Computed values

trigonal HfSe$_6$Zr$_2$ in P-3m1, #164
functional: r2SCAN meta-GGA
high-frequency dielectric constant ε$_∞$ (r2SCAN): 9.47

L21 Co$_2$GaMn (110) surface
functional: RPBE
remark: on (110), O next to Mn, H to Co and Mn
E$_a$(H$_2$O(g) dissociative adsorption, RPBE): 0.37 eV
ΔE‡(H$_2$O* dissociation, RPBE): 0.57 eV
H$_2$O dissociation TS energy (RPBE): 0.373 eV

tetragonal AcAu$_3$Si (112) surface in I4mm, #107
functional: RPBE
RPBE-calculated hydrogen adsorption energy ΔE_H*: -0.45 eV
energy of adsorption of OH (GGA-RPBE): -0.87 eV
E$_{ads}$(H) − E$_{ads}$(OH) (RPBE): 0.42 eV

AlSbO3 in R3m
functional: r²SCAN+rVV10
calculated E$_{gap}$: 3.5 eV

tetragonal AgGaS$_3$Zn in I-42d, #122
functional: HSE06 hybrid DFT
calculated E$_{gap}$: 2.4 eV

hexagonal CrOs$_3$ in P6$_3$/mmc, #194
functional: r2SCAN meta-GGA
average energy of a set of vacancies: 3.01 eV

tetragonal In$_2$Te$_8$Zn$_5$ (211) surface in I-4m2, #119
functional: r²SCAN+rVV10
remark: perhaps lowered by a distortion
surface formation energy: 0.5 J m-2

orthorhombic B$_2$Ni$_5$O$_{10}$Zr in Pnma, #62
functional: r2SCAN meta-GGA
net magnetic moment μ: 0.0 μB/atom

quartz-type AsGaO$_4$
functional: HSE06 hybrid DFT
net magnetic moment μ: 0.0 μB/atom

HgZn2Te3 in Cc, (010) surface
functional: r2SCAN meta-GGA
remark: on (010), next to Hg and Te
dissociative adsorption barrier of gas-phase H$_2$ (r2SCAN): 1.232 eV
E$_{FS}$(H$_2$ dissociation, adjacent fragments, r²SCAN): 0.95 eV
TS energy for H$_2$ bond scission calculated with the r2SCAN meta-GGA: 1.23 eV

monoclinic MoTi$_3$V in C2/m, #12
functional: r2SCAN meta-GGA
net magnetic moment μ: 0.0 μB/atom

Ba3HfTa4O15 in Pc
functional: r²SCAN+rVV10
shear modulus: 91 GPa
Young's modulus of elasticity: 232 GPa

half-Heusler LiInGe in F-43m, (111) surface
functional: r²SCAN+rVV10
surface formation energy: 0.8 J m-2

orthorhombic As$_4$Ca$_3$In$_2$ in Pnnm, #58
functional: r²SCAN+rVV10
cell volume per atom: 25 A^3/atom

monoclinic B$_3$O$_6$Sb (111) surface in C2, #5
functional: r2SCAN meta-GGA
surface formation energy: 0.6 J m-2

Ca12V7WO32 in P1
functional: r2SCAN meta-GGA
bulk modulus K: 86 GPa

tetragonal As$_2$HfNi$_4$ (211) surface in P4$_2$/mnm, #136
functional: the study of adsorption in BEEF-vdW (on RPBE's structures)
BEEF-vdW ensemble uncertainty in the N adsorption energy: 0.25 eV

rhombohedral F$_6$SiZn in R-3, #148
functional: r2SCAN meta-GGA
density: 3.90 g cm⁻³
formation energy ΔE$_{cp}$ relative to the most competing phases: -31 meV atom⁻¹
atomization energy per atom: 4.54 eV/atom

hexagonal Ga$_3$Ho in P6$_3$/mmc, #194
functional: r²SCAN+rVV10
cell volume per atom: 18 A^3/atom
experiment: Ga3Ho (Pm-3m): volume = 18.87 Å³/atom (diffraction)

Zn2GeTe4 in I-4
functional: HSE06+D3
calculated E$_{gap}$: 0.9 eV

triclinic B$_{16}$O$_{48}$SbSr$_7$Zr$_8$ in P-1, #2
functional: DFT (PBEsol)
shear modulus: 45 GPa
Young's modulus of elasticity: 117 GPa

tetragonal Au$_5$CuSi in P4/mmm, #123
functional: r2SCAN meta-GGA
cell volume per atom: 17 A^3/atom

Li2CuGe in F-43m
functional: r²SCAN+rVV10
density: 4.88 g cm⁻³
formation energy ΔE$_{cp}$ relative to the most competing phases: -26 meV atom⁻¹
atomization energy per atom: 3.18 eV/atom
DOS at E$_F$: 0.25 per eV per atom

tetragonal B$_2$CaRu$_2$ in I4/mmm, #139, interstitial C atom
functional: r2SCAN meta-GGA
remark: with one B atom pushed out of its site, with the framework broken
single-atom carbon binding energy in the host: -1.31 eV